Simulation summary

PBE0@PBE run on Sr2MgB2O6 (C2/m, No. 12), (100)-oriented surface, film thickness 3.9 Å finished: calculated direct band gap = 4.888 eV [observed: bulk Sr2MgB2O6 (C2/m): optical gap 7.21 eV (single crystal, UV cut-off edge in transmission)]
PBEsol run on yttrium tantalate (P21, No. 4), (100)-oriented surface, film thickness 10.2 Å finished: calculated direct band gap = 2.941 eV [observed: bulk YTaO4 (C2/c): band gap 5.0 eV (transmittance)]
SCAN run on wurtzite cadmium telluride (P63mc, No. 186), (11-20)-oriented surface, film thickness 13.8 Å finished: calculated direct band gap = 1.621 eV [observed: CdTe (P63mc): band gap 1.47 eV (film, UV-Vis absorption)]
HSE06@PBE run on In3P2As (Imm2, No. 44), (010)-oriented surface, film thickness 6.3 Å finished: calculated direct band gap = 1.499 eV
PBEsol run on tin germanide (SnGe) (Imm2, No. 44), (010)-oriented surface, 6.6 Å film with H-terminated surfaces finished: calculated direct band gap = 1.004 eV
PBE+D3(BJ) run on WMoS2Se2 (Pm, No. 6), 2D sheet, 2-layer finished: calculated direct band gap = 1.244 eV [observed: WMoS2Se2 (alloy, P63/mmc): optical gap 1.74 eV (nanostructure, UV-Vis absorbance)]
HSE06@PBE run on Te5Se (P2, No. 3), (100)-oriented surface, film thickness 11.6 Å finished: calculated direct band gap = 0.891 eV
r2SCAN+D3(BJ) run on monoclinic sodium hydroxide finished: calculated direct band gap = 3.673 eV